Simulation summary

| Crystal | Space group | Case | Theory | Remark | Average volume per atom [Å³/atom] | experimental value |
|---|---|---|---|---|---|---|
| Co3Ni | Pm-3m, no. 221 | P = 8 GPa | MEAM (force field) | - | 10.6 | - |
| Cu6NbTi2 | P6/mmm, no. 191 | P = 4.5 GPa | PBEsol | - | 12.7 | - |
| CoHf2Si2 | C2/m, no. 12 | under biaxial strain of -1.5% in the (001) plane | PBEsol | - | 14.9 | - |
| Cd11Mn3 | C2/m, no. 12 | - | PBEsol | - | 18.9 | - |
| α-tellurium(IV) oxide | - | -2% uniaxial deformation along [001] | TM | - | 14.2 | unstrained TeO2 (P41212): volume 14.70 Å³/atom (diffraction) |
| Ge4Hf4MoTaZr2 | I4mm, no. 107 | - | r2SCAN | - | 18.7 | - |
| Ni2In-type barium difluoride | - | P = 16 GPa | PET-MAD-S 1.6 (machine-learned potential) | - | 14.2 | BaF2 (Fm-3m) at ambient pressure: volume 19.86 Å³/atom (diffraction) |
| IrRu5 | Cmmm, no. 65 | - | N12 | - | 13.6 | - |
| Al2CuIS3 | Cm, no. 8 | - | r2SCAN | - | 22.3 | - |
| La3TiSb5 | P63/mcm | - | PET-OMAD-S (machine-learned potential) | - | 27.0 | - |
| CrPtRh6 | P4/mmm, no. 123 | - | SevenNet-l3i5 (machine-learned potential) | - | 14.2 | - |
| HgO3Zn2 | C2/m, no. 12 | - | MACE-MPA-0 (machine-learned potential) | - | 12.5 | - |
| CdPbS2 | P3m1, no. 156 | - | rSCAN | - | 29.8 | - |
| C4Hf2SiZr | P3m1, no. 156 | P3m1 configuration, 30% heteroatomic pairs | r2SCAN | - | 14.6 | - |
| Ag2Mn2NiO6 | R3, no. 146 | - | SevenNet-0 (machine-learned potential) | - | 12.0 | - |
| AgCuO4Pd | Imma, no. 74 | under biaxial strain of +1% in the (001) plane | PBEsol | - | 11.7 | - |
| S8Si3Zr | P2/m, no. 10 | - | r2SCAN+D3(BJ) | - | 19.3 | - |
| CaLa2Se3 | P-3m1, no. 164 | - | PBEsol | - | 26.7 | - |
| Ga3Zr2 | Cmcm, no. 63 | - | r2SCAN | - | 18.4 | Ga3Zr2 (Fdd2): volume 17.85 Å³/atom (diffraction) |
| Ba2S6SnTi | P4mm, no. 99 | under biaxial strain of -2.4% in the (001) plane | LDA | doubtful: it relaxed to a cell whose proportions differ from the given one's by over 8% | 23.6 | - |
| Mo3Se2Te6Ti | P3m1, no. 156 | under biaxial strain of -1.5% in the (0001) plane | r2SCAN+rVV10 | - | 24.4 | - |
| Li7O6Ta | R3, no. 146 | - | PET-OMat-S+D3(BJ) (machine-learned potential) | - | 9.0 | - |
| Br6Tl2W | Fm-3m, no. 225 | - | r2SCAN | - | 30.7 | - |
| MgZnS2 | Pmc21 | -1.2% uniaxial strain along [010] | PBEsol | - | 20.8 | - |
| N8Sc3Ti5 | R-3m, no. 166 | - | r2SCAN | - | 10.1 | - |
| AgCdY2 | P4/mmm, no. 123 | under biaxial strain of +3.6% in the (001) plane | MACE-MPA-0 (machine-learned potential) | - | 26.1 | - |
| Cd6Cu | R-3, no. 148 | - | HSE12s | - | 20.8 | - |
| 2H-ScCuO2 | P63/mmc | - | PBEsol | - | 12.5 | volume 12.79 Å³/atom (250 K, diffraction) |
| C6H8O4 | P1, no. 1 | P = 4 GPa | r2SCAN+D4 | - | 7.3 | - |
| Ag2O2Sr | P-3m1, no. 164 | - | MACE-MPA-0 (machine-learned potential) | - | 16.6 | - |
| Ca2Se2Te | I4/mmm, no. 139 | - | MACE-MPA-0 (machine-learned potential) | - | 27.9 | - |
| Au5Zn4Si | P4/mmm | - | r2SCAN | - | 15.9 | - |